DFT results

With PET-OMAD-S (machine-learned potential), we obtain for cubic NbWMo2 in F-43m a mean atomic volume of 15.9 Å³ per atom.

With DFT-PBEsol, we obtain for monoclinic SrCO3 in C2/m a mean atomic volume of 13.3 Å³ per atom. In the lab, SrCO3 (Pnma) shows a volume of 12.84 Å³/atom (diffraction).